- Co2LaGeP (space group I4mm): OFR2 net magnetic moment μ 0.30 μ_B/atom
- GaCo2LiO4 (space group I-42m): LDA+U (remark: not the ground state) net magnetic moment μ 0.75 μ_B/atom
- NiCN2 (nickel cyanamide) (space group P-6m2): LDA+U net magnetic moment μ 0.00 μ_B/atom
- Co2Si (dicobalt silicide) (space group P-62m): DFT-PBEsol net magnetic moment μ 0.53 μ_B/atom
- Ni5Co4 (space group I4/mmm): DFT (LDA) net magnetic moment μ 1.04 μ_B/atom
- Sn4GaZnMn6 (space group P6/mmm): DFT-r2SCAN net magnetic moment μ 1.65 μ_B/atom
- full-Heusler AlCo2Mn: DFT (LDA) net magnetic moment μ 1.01 μ_B/atom; vs lab value: net moment = 1 μB/atom (at 4.2 K, by magnetometry, on a polycrystal)
- VHf2S2Se4 (space group P3m1), lattice fixed to that of Hf2ZrS2Se4: DFT (LDA) net magnetic moment μ 0.12 μ_B/atom
- SnNiF6 (space group R-3), 5 GPa: DFT-r2SCAN net magnetic moment μ 0.25 μ_B/atom
- AlNi2AgO4 (space group I-42m): PBEsol+U net magnetic moment μ 0.50 μ_B/atom
- MgNi2Ga (space group P4/mmm), on the lattice of MgPt2Ga: DFT-PBEsol net magnetic moment μ 0.00 μ_B/atom
- MnSeF (space group P3m1), +2.25% [11-20]/[1-100] shear strain: MS-PBEl net magnetic moment μ 1.33 μ_B/atom